DFT results

GaIn3P4 [Amm2], +3.38% [100]/[010] shear strain by HSE06@PBE => calculated smallest direct gap 1.269 eV [observed: In0.75Ga0.25P (P63mc): band gap = 1.6 eV (nanostructure, 10 K, photoluminescence assigned to band-to-band emission)]
Nb2WCN2 [I4mm] by MS2 => density of states within about 0.2 eV of the Fermi level 0.413 states/eV per atom
beta-Si3N4 [P63/m] by PBE (remark: without LO-TO splitting) => top optical phonon 1029 cm⁻¹ [observed: highest zone-centre phonon = 1045 cm⁻¹ (beta, ceramic, 300 K, micro-Raman)]
Al2Pt4CoMn [R-3m] by PBE (remark: doubtful: it includes the strain energy of another functional's geometry) => energy of formation -0.60 eV per atom
Ge3SiO8 [Immm] by PBE => volume 9.4 Å³ per atom
PtNbSe2Te2 [P2/m] by rev-vdW-DF2 => energy of formation -0.36 eV per atom
TlCsF3 [Fm-3m] by LDA => lattice constant a 9.325 Å, density 6.459 g/cm³, mean distance to the nearest neighbour 2.421 Å, shortest distance from Cs to its first shell of neighbours 3.302 Å, longest distance from Cs to its first shell of neighbours 3.302 Å [observed: a = 9.545 Å (synchrotron powder XRD)]
TaNb5C2N4 [C2/m] by r²SCAN => shortest distance from C to its first shell of neighbours 2.160 Å, longest distance from C to its first shell of neighbours 2.186 Å